First-principles data

NaLuS₂ (sodium lutetium sulfide) (space group R-3m, #166), (11-20) slab, t_film = 5.7 Å
functional: DFT (LDA)
E_vac − E_VBM: 4.78 eV

WS₂ (tungsten sulfide), neutral S_W defect in a sheet, 36 atoms per supercell
functional: DFT-PBEsol
E_vac − E_VBM: 5.30 eV

alumotantite (AlO₄Ta), (010) slab, t_film = 16.9 Å
functional: DFT-PBEsol
E_vac − E_VBM: 7.10 eV

ordered Cd₀.₅Hg₀.₅Te (space group R3m, #160), (11-20) slab, t_film = 9.4 Å
functional: DFT-PBE
E_vac − E_VBM: 5.15 eV

BrPZn₂ (space group R3m, #160), sheet, 3-layer slab
functional: revPBE+D3(BJ)
remark: doubtful
E_vac − E_VBM: 4.09 eV

diamond cubic Si (space group Fd-3m, #227), (111) slab, 12.6 Å slab, dangling bonds saturated with H
functional: hybrid DFT (HSE06)
E_vac − E_VBM: 5.17 eV

CdPbSSe (space group R3m, #160), (11-20) slab, t_film = 8.2 Å
functional: HSE03
E_vac − E_VBM: 5.20 eV

In2TeS (space group Pmn21), (100) surface, 6.3 Å film
functional: RPBE
E_vac − E_VBM: 4.82 eV

Sc2GaN3 (space group I4/mmm), (001) surface, 19.7 Å film
functional: DFT (r2SCAN)
E_vac − E_VBM: 3.58 eV

orthorhombic GeS (space group Pnma, #62), sheet, 2-layer slab
functional: vdW-DF-C09
E_vac − E_VBM: 4.87 eV
measured: GeS (orthorhombic (GeS-type, Pnma)): ionisation energy 5.7 eV (photoemission)

zincblende AsGa, (110) slab, t_film = 10.0 Å
functional: DFT-PBE
E_vac − E_VBM: 4.90 eV
measured: ionisation energy 5.5 eV (zinc blende, single crystal, (110) face, cleaved in UHV)

PbCl2-type BaF₂, (001) slab, t_film = 8.0 Å
functional: HSE03
E_vac − E_VBM: 8.21 eV

zincblende TeZn, (110) slab, t_film = 4.3 Å
functional: PBE0@PBE
E_vac − E_VBM: 6.27 eV
measured: ionisation energy 5.76 eV ((110) face)

Li₂TiO₃ (lithium titanium oxide) (space group Immm, #71), (010) slab, t_film = 5.9 Å
functional: DFT-PBEsol
E_vac − E_VBM: 4.93 eV

Al₄AsP₂Sb (space group R3m, #160), (11-20) slab, t_film = 4.1 Å
functional: revPBE
E_vac − E_VBM: 5.38 eV

ordered Hg₀.₅Zn₀.₅Te (space group P3m1, #156), (11-20) slab, t_film = 9.0 Å
functional: HSEsol
E_vac − E_VBM: 5.80 eV

orthorhombic MgSiN2 (space group Pna21), (010) surface, 9.7 Å film
functional: HSE06@PBE
E_vac − E_VBM: 6.39 eV

ordered GaTe₀.₅Se₀.₅, sheet
functional: DFT (r2SCAN)
remark: doubtful
E_vac − E_VBM: 5.39 eV

AlGa₅N₆ (aluminum gallium nitride) (space group P31m, #157), (10-10) slab, t_film = 4.8 Å
functional: HSE06@PBE
E_vac − E_VBM: 6.40 eV

tetragonal F₂Mg, (001) slab, t_film = 7.6 Å
functional: DFT-PBEsol
E_vac − E_VBM: 7.77 eV

LiBiO₃ (lithium bismuth oxide) (space group R-3c, #167), (11-20) slab, t_film = 10.9 Å
functional: DFT-PBE
E_vac − E_VBM: 7.31 eV

AlAsInSb (space group P3m1, #156), (11-20) slab, t_film = 10.9 Å
functional: DFT-PBE
E_vac − E_VBM: 4.96 eV

SnSi5 (space group P3m1), (11-20) surface, 4.0 Å film, hydrogen-capped
functional: PBE0
E_vac − E_VBM: 5.88 eV

ordered MoS₀.₅Se₁.₅ (space group Cm, #8), sheet, 1 layer thick
functional: PBE+D3(BJ)
remark: doubtful
E_vac − E_VBM: 5.25 eV